Calculated properties

| Crystal | Space group | Case | Theory | Remark | Result | observed |
|---|---|---|---|---|---|---|
| BaS₂ | C2/c | - | rVV10 | - | theoretical band gap 1.57 eV | BaS2 (C2/c): band gap 2.72 eV (nanostructure, diffuse reflectance) |
| SeTe₅(100) surface | C2 | 11.8 Å thick film | LDA | - | surface energy σ 0.59 J/m^2 | - |
| BaOSZn(100) surface | Cmcm | 3.9 Å thick film | PBEsol | - | surface energy σ 0.53 J/m^2 | - |
| CdMg₅Te₆ | C2 | antimony substituting for magnesium (site 3 of 3), 1 out of 15 | PBE | - | theoretical largest energy gap near the Fermi level 0.478 eV; theoretical E_LUMO − E_HOMO 0.000 eV | - |
| CdTe | - | neutral cadmium vacancy, Cd-rich limit, 32-atom supercell | PW91 | doubtful: it includes the strain energy of another functional's geometry | defect formation enthalpy ΔHf 1.91 eV | - |
| SnSiO4 | I41md | - | HSE06@PBE | - | theoretical band gap 4.34 eV | - |
| Na2TaNbO6 | P4/m | - | MACE-MPA-0+D3(BJ) (machine-learned potential) | doubtful: the cell and its end members may not have kept one structure | ΔH_mix relative to NaNbO₃ (P4/mbm) and NaTaO₃ (P4/mbm) -1.519 meV per atom | - |
| Rh2O3(II)-type In₂O₃(010) surface | - | 11.0 Å thick film | BLYP | doubtful: it includes the strain energy of another functional's geometry | surface energy σ 1.11 J/m^2 | - |